Calculations on TaSbCl in P3m1, trigonal (under 4 GPa pressure) with PBE+D3(BJ) yield an a-axis lattice constant of 3.109 Å, a c-axis lattice parameter of 7.208 Å, a calculated density of 9.306 g/cm³, an average nearest-neighbor distance of 2.653 Å, a minimum first-shell distance around Sb of 2.943 Å and a largest Sb–ligand distance in the first coordination shell of 3.109 Å. With MACE-MPA-0 (machine-learned potential), we obtain for the strontium hafnium titanium oxide Sr2HfTiO6 in Pmm2, orthorhombic (biaxial ε_∥ = -3%, (001) plane) a volume of 13.2 A^3/atom. Calculations on Ti3Pb intermetallic in P63/mmc, hexagonal (biaxial ε_∥ = +1.2%, (0001) plane) with DFT (PBEsol) yield a volume of 18.2 A^3/atom. Calculations on MgZn3O4 in P3m1 (-3% uniaxial strain along [0001], other dimensions held) with r2SCAN meta-GGA yield a calculated minimum vertical band gap of 1.746 eV. Measurements on MgZn3O4 (alloy, P63mc) find a band gap of 3.83 eV (film, optical absorption).